DFT results

Formula & Symmetry & Case & Method & Remark & Result & expt. \\
\hline
gallium monotelluride (GaTe) & - & atomically thin sheet, +0.75% biaxial strain in its plane & hybrid DFT (HSE06) & - & calculated smallest valence-to-conduction band gap at the same k-point 2.575 eV & - \\
Cd$_{5}$S$_{2}$Te$_{8}$Zn$_{5}$ & No. 8 & - & Stillinger-Weber (force field) & without LO-TO splitting & highest Γ-point phonon frequency 375 1/cm & - \\
Heusler Co$_{2}$MnSi & - & - & DFT-LDA & without LO-TO splitting & highest Γ-point phonon frequency 334 1/cm & - \\
β-mercury(II) sulfide & No. 216 & - & hybrid DFT (HSE06) & - & calculated bandgap 0.25 eV & HgS (F-43m): optical gap 0.54 eV (film, absorption edge from transmission and reflection) \\
33R-carborundum & - & +3% uniaxial strain along [11-20], other dimensions held & DFT (r2SCAN) & - & directional harmonic mean hole mass ⟨1/m$_{h}$*⟩⁻¹ 0.553 m0; energy relative to the unstrained structure 14.29 meV/atom; applied uniaxial stress (σ > 0 for tension) 14.47 GPa & unstrained SiC (6H, P63mc): hole mass 1 m_e (single overall value) \\
vanadium trichloride (VCl$_{3}$) & - & atomically thin sheet, +1.2% biaxial strain in its plane & DFT (PBE) & - & average nearest-neighbour interatomic distance 2.389 Å; thickness d from the bottommost to the topmost atom 2.712 Å; distance from chlorine to the closest atom in its first coordination shell 2.389 Å; longest Cl bond length in the first coordination shell 2.389 Å & - \\
Au$_{8}$S & No. 71 & - & TPSS & doubtful: it includes the strain energy of another functional's geometry & formation enthalpy 0.32 eV per atom & - \\
GeO$_{4}$Si & No. 82 & -3% uniaxial strain along [100], other dimensions held & MACE-MPA-0 (machine-learned potential) & - & energy relative to the unstrained structure 3.214 meV/atom; applied uniaxial stress (σ > 0 for tension) -2.068 GPa & - \\
2H-tungsten(IV) selenide & - & -2.25% biaxial strain in the (0001) plane, other dimensions held & rev-vdW-DF2 & - & lowest q = 0 optical phonon frequency ν$_{opt}$ (minus sign if imaginary) 16.63 1/cm & - \\
TaMn4Al8 & I4/mmm & - & DFT-LDA & - & density of states N(E) averaged over approximately E$_{F}$ ± 0.4 eV 0.765 states/eV per atom & - \\
moschelite (HgI) & I4/mmm & +1.5% uniaxial strain along [100], other dimensions held & LAK & doubtful & directional harmonic mean hole mass ⟨1/m$_{h}$*⟩⁻¹ 0.639 m0 & - \\
GeHf$_{2}$O$_{8}$Si & No. 44 & - & DFT (PBE) & - & formation enthalpy -2.71 eV per atom & - \\
hexagonal diamond Si & P63/mmc & - & revPBE & - & calculated smallest valence-to-conduction band gap at the same k-point 1.012 eV & Si (phase not stated): smallest direct gap 3.4 eV (4.2 K, at the Γ point) \\
4H-Au & P63/mmc & +1.5% uniaxial strain along [0001], other dimensions held & DFT (PBEsol) & - & average nearest-neighbour interatomic distance 2.888 Å; distance from gold to the closest atom in its first coordination shell 2.888 Å; longest Au bond length in the first coordination shell 2.947 Å & - \\
tin(II) oxide (SnO) & - & atomically thin sheet, +4.8% uniaxial strain along a shortest lattice vector, other dimensions held & DFT (PBE) & - & energy relative to the unstrained structure 8.421 meV/atom; σ$_{2D}$ (uniaxial, tensile positive) 1.542 N/m & - \\
cuprite (red copper oxide) & - & - & hybrid DFT (HSE06) & - & calculated bandgap 2.05 eV & band gap 2.1 eV (cuprite) \\